DFT-PBE gives the V_O^× defect (next to 2 Ti) in Sr2TiNbO6 (space group P4/mmm, no. 123) (30-atom supercell) a density of states within about 0.4 eV of the Fermi level of 0.314 states/eV per atom.
DFT-PBE predicts that Pd3Zn (space group P63/mmc) (remark: doubtful) has a density of states within about 0.4 eV of the Fermi level of 0.863 states/eV per atom.
DFT (r2SCAN) predicts that LaFe4P12 (space group Im-3) (remark: doubtful) has a density of states within about 0.4 eV of the Fermi level of 0.289 states/eV per atom.
DFT (LDA) gives CsMn2P2 (space group I4/mmm, no. 139) a density of states within about 0.4 eV of the Fermi level of 0.775 states/eV per atom, a spin polarisation near the Fermi level of -54.65 % and a largest spin moment on one atom of 1.642 μB. When it is measured, the ordered moment is 2.94 μB (for Mn, 3.5 K, neutron powder diffraction).
DFT (r2SCAN) gives a neutral Lu interstitial in fluorite-type LuH2 (space group Fm-3m) (24-atom cell) (remark: doubtful) a density of states within about 0.4 eV of the Fermi level of 0.298 states/eV per atom.
PBE+D3(BJ) gives a neutral O interstitial in NbW3S2Se6 (space group P1) (24-atom cell) (remark: doubtful) a density of states within about 0.4 eV of the Fermi level of 0.296 states/eV per atom.
DFT-PBE predicts that the Ta_Sn^× defect in Ba2TaSnO6 (space group P4/mmm, no. 123) (40-atom supercell) has a density of states within about 0.4 eV of the Fermi level of 0.171 states/eV per atom.
DFT-PBE predicts that the V_Pd^× defect in PdPb2 (space group I4/mcm, no. 140) (24-atom supercell) has a density of states within about 0.4 eV of the Fermi level of 0.460 states/eV per atom.
DFT (LDA) predicts that LiAgAu2 (space group F222) has a density of states within about 0.4 eV of the Fermi level of 0.249 states/eV per atom and an energy of mixing from LiAg3 and LiAu3 in the I4/mmm structure of -28.31 meV/atom.
DFT-PBE predicts that the V_In^× defect in InAlAsSb (space group R3m, no. 160) (28-atom supercell) has a density of states within about 0.4 eV of the Fermi level of 0.234 states/eV per atom.
rev-vdW-DF2 gives NbWS4 (space group P-6m2) a density of states within about 0.4 eV of the Fermi level of 0.363 states/eV per atom.
DFT (LDA) predicts that Mg2SnCdSe4 (space group P4/mmm, no. 123) has a density of states within about 0.4 eV of the Fermi level of 0.078 states/eV per atom.